{"compound": "Mg2O6SiSn", "space_group": "R3", "method": "GGA-PBE", "V/N [Å3/atom]": 10.3}
{"compound": "Ag2Co3CuSn2", "space_group": "Pmm2", "method": "GGA-PBE", "remark": "doubtful", "V/N [Å3/atom]": 15.6}
{"compound": "MnIrB4", "space_group": "Pmm2", "method": "PET-OMat-S (machine-learned potential)", "V/N [Å3/atom]": 8.6}
{"compound": "Ti12BCSi4", "space_group": "P-62m", "method": "GGA-PBE", "V/N [Å3/atom]": 14.5}
{"compound": "Ge", "space_group": "P43212", "measured": "volume = 20.45 Å³/atom (diffraction)", "method": "PET-OMat-S (machine-learned potential)", "V/N [Å3/atom]": 21.7}
{"compound": "GaAlP2", "space_group": "Pmc21", "method": "r²SCAN", "V/N [Å3/atom]": 20.4}
{"compound": "HgMgSeTe", "space_group": "R3m", "method": "r²SCAN", "V/N [Å3/atom]": 31.0}
{"compound": "NRe2", "space_group": "P6_3/mmc", "method": "GGA-PBEsol", "V/N [Å3/atom]": 11.3}
{"compound": "zinc blende HgTe", "measured": "volume = 33.70 Å³/atom (diffraction)", "method": "PBE+D3", "V/N [Å3/atom]": 35.0}
{"compound": "Cl4Cs2Pd", "space_group": "P4/mmm", "measured": "volume = 36.76 Å³/atom (diffraction)", "method": "PET-OMAD-S (machine-learned potential)", "V/N [Å3/atom]": 35.9}
{"compound": "L11 CoPt", "measured": "CoPt (P4/mmm): volume = 13.34 Å³/atom (diffraction)", "method": "GGA-PBE", "V/N [Å3/atom]": 13.6}
{"compound": "HfSSe", "space_group": "Cm", "method": "PBE+D3(BJ)", "V/N [Å3/atom]": 23.0}
{"compound": "Hg2INaS", "space_group": "P4/mmm", "method": "GGA-PBE", "V/N [Å3/atom]": 31.8}
{"compound": "IrNiSi", "space_group": "P-62m", "method": "PET-OMat-S (machine-learned potential)", "V/N [Å3/atom]": 12.4}
{"compound": "Mo2NbS8W", "space_group": "Pm", "method": "PBE+D3(BJ)", "V/N [Å3/atom]": 17.4}
{"compound": "CN2Ti2Zr", "space_group": "I4mm", "method": "GGA-PBEsol", "V/N [Å3/atom]": 10.5}
{"compound": "zinc blende GaP", "measured": "volume = 20.24 Å³/atom (diffraction)", "method": "CHGNet 0.3.0 (machine-learned potential)", "V/N [Å3/atom]": 20.8}
{"compound": "β-BrHfN", "space_group": "R-3m", "measured": "BrHfN (Pmmn): volume = 21.12 Å³/atom (diffraction)", "method": "PBE+D3(BJ)", "V/N [Å3/atom]": 18.2}
{"compound": "Na2NbS6Ta", "space_group": "R3", "method": "MACE-MPA-0 (machine-learned potential)", "V/N [Å3/atom]": 22.2}
{"compound": "KRbZrF6", "space_group": "P-3m1", "method": "r²SCAN", "V/N [Å3/atom]": 16.4}
{"compound": "Cs2Se3", "space_group": "Cmc21", "measured": "volume = 37.86 Å³/atom (diffraction)", "method": "LDA", "V/N [Å3/atom]": 33.3}
{"compound": "F4Pd", "space_group": "I4_1md", "measured": "F4Pd (Fdd2): volume = 12.57 Å³/atom (diffraction)", "method": "GGA-PBEsol", "V/N [Å3/atom]": 12.8}
{"compound": "CoRuSi3WZr3", "space_group": "Pm", "method": "GGA-PBEsol", "V/N [Å3/atom]": 15.6}
{"compound": "MoSi8Ti2V", "space_group": "C222", "method": "r²SCAN", "V/N [Å3/atom]": 13.4}
{"compound": "cubic S2Ti", "space_group": "Fd-3m", "measured": "S2Ti (C2/m): volume = 39.12 Å³/atom (diffraction)", "method": "PET-OMat-S+D3(BJ) (machine-learned potential)", "V/N [Å3/atom]": 18.4}
{"compound": "AlGa3N4", "space_group": "P3m1", "method": "PET-OMAD-S (machine-learned potential)", "V/N [Å3/atom]": 11.2}
{"compound": "AlNi", "space_group": "P6/mmm", "measured": "AlNi (Pm-3m): volume = 11.96 Å³/atom (diffraction)", "method": "EAM (force field)", "V/N [Å3/atom]": 13.6}
{"compound": "ZrTi3S6O2", "space_group": "Amm2", "method": "PBE+U", "V/N [Å3/atom]": 18.5}
{"compound": "I6PbSn", "space_group": "R3", "method": "r2SCAN+D3(BJ)", "V/N [Å3/atom]": 42.3}
{"compound": "Ge2MgO6Zn", "space_group": "R3", "method": "MACE-MPA-0 (machine-learned potential)", "V/N [Å3/atom]": 10.2}
{"compound": "Ag2CO3", "space_group": "P21/m", "measured": "volume = 12.57 Å³/atom (diffraction)", "method": "r2SCAN+D3(BJ)", "V/N [Å3/atom]": 12.2}
{"compound": "delafossite PdCoO2", "space_group": "R-3m", "method": "GGA-PBEsol", "V/N [Å3/atom]": 10.1}